Computed values

KAuF6 (R-3m) by MACE-MPA-0 (machine-learned potential) → mean atomic volume 18 Å3/atom; vs observed: volume 14.83 Å³/atom (diffraction)
Pt5InP (P4/mmm, #123) by PBEsol → mean atomic volume 16 Å3/atom
CsCl-type CuY by PET-OMat-S (machine-learned potential) → mean atomic volume 21 Å3/atom
δ-TiCu by MACE-MPA-0 (machine-learned potential) → mean atomic volume 14 Å3/atom; vs observed: volume 14.08 Å³/atom (diffraction)
Ca3MgS4 (Pm-3m, #221) by PBEsol → mean atomic volume 21 Å3/atom
rock-salt BaS (Fm-3m) by WC → mean atomic volume 32 Å3/atom; vs observed: volume 32.58 Å³/atom (diffraction)
Mg3Sb2 (P-3m1, #164) by PET-OMat-S (machine-learned potential) → mean atomic volume 27 Å3/atom; vs observed: volume 26.18 Å³/atom (diffraction)
LaYRu6B4 (P6/mmm, #191) by PET-OMAD-S (machine-learned potential) → mean atomic volume 13 Å3/atom
CdTe, at 4 GPa by r2SCAN → mean atomic volume 32 Å3/atom; vs observed: CdTe (F-43m) at ambient pressure: volume 34.01 Å³/atom (diffraction)
fluorite-type SiO2 by revPBE → mean atomic volume 8 Å3/atom; vs observed: SiO2 (P3221): volume 12.54 Å³/atom (diffraction)
zinc-blende BeSe (F-43m) by PBEsol → mean atomic volume 17 Å3/atom
ZrIr3 (P63/mmc, #194) by PW91 → mean atomic volume 16 Å3/atom; vs observed: ZrIr3 (Pm-3m): volume 15.33 Å³/atom (diffraction)
hcp Ag by SCC-DFTB (tight binding) → mean atomic volume 19 Å3/atom; vs observed: volume 17.81 Å³/atom (diffraction)
ordered In0.25Ga0.25Al0.5N (I-4, #82) by LDA → mean atomic volume 12 Å3/atom
NaCl, at 8 GPa by PBEsol → mean atomic volume 18 Å3/atom; vs observed: NaCl (Fm-3m) at ambient pressure: volume 22.19 Å³/atom (diffraction)
rock-salt RbI (Fm-3m, #225) by SCAN → mean atomic volume 50 Å3/atom; vs observed: volume 49.21 Å³/atom (diffraction)
δ-Pd2Al3 by r2SCAN → mean atomic volume 16 Å3/atom
LiGaSi (F-43m) by PBEsol → mean atomic volume 17 Å3/atom; vs observed: volume 18.83 Å³/atom (diffraction)
CaPb (P4/mmm) by PET-OMAD-S (machine-learned potential) → mean atomic volume 29 Å3/atom
B2 CoAl (Pm-3m), -1% biaxial strain in the (001) plane by r2SCAN → mean atomic volume 11 Å3/atom
WC-type NbN, biaxial ε_∥ = +1%, (11-20) plane by PBEsol → mean atomic volume 11 Å3/atom; vs observed: unstrained NbN (P-6m2): volume 10.44 Å³/atom (diffraction)
wurtzite ZnS (P63mc) by LDA → mean atomic volume 19 Å3/atom; vs observed: volume 19.81 Å³/atom (diffraction)
VWCP (R3m) by r2SCAN → mean atomic volume 12 Å3/atom
rock-salt NbC, biaxial ε_∥ = +0.8%, (111) plane by r2SCAN → mean atomic volume 11 Å3/atom; vs observed: unstrained NbC (Fm-3m): volume 11.16 Å³/atom (diffraction)
pyrite-type OsS2 (Pa-3, #205) by PBE → mean atomic volume 15 Å3/atom; vs observed: volume 14.79 Å³/atom (diffraction)
tetragonal rutile SnO2, biaxial ε_∥ = -2.4%, (001) plane by PET-MAD-S 1.6 (machine-learned potential) → mean atomic volume 12 Å3/atom; vs observed: unstrained SnO2 (P42/mnm): volume 11.91 Å³/atom (diffraction)
3C-SiC (F-43m), +1.5% biaxial strain in the (110) plane by GFN1-xTB (tight binding) → mean atomic volume 12 Å3/atom; vs observed: unstrained SiC (F-43m): volume 10.35 Å³/atom (diffraction)
β-NiAl by LDA → mean atomic volume 11 Å3/atom; vs observed: volume 11.96 Å³/atom (diffraction)
AlN, biaxial ε_∥ = -2%, (0001) plane by LDA → mean atomic volume 10 Å3/atom; vs observed: unstrained AlN (P63mc): volume 10.43 Å³/atom (diffraction)
antifluorite K2S by PBEsol → mean atomic volume 33 Å3/atom; vs observed: volume 33.65 Å³/atom (diffraction)
Mo by r2SCAN → mean atomic volume 16 Å3/atom; vs observed: volume 15.57 Å³/atom (diffraction)
Li2AuSn (F-43m), at 4 GPa by LDA → mean atomic volume 15 Å3/atom; vs observed: Li2AuSn (F-43m) at ambient pressure: volume 16.68 Å³/atom (diffraction)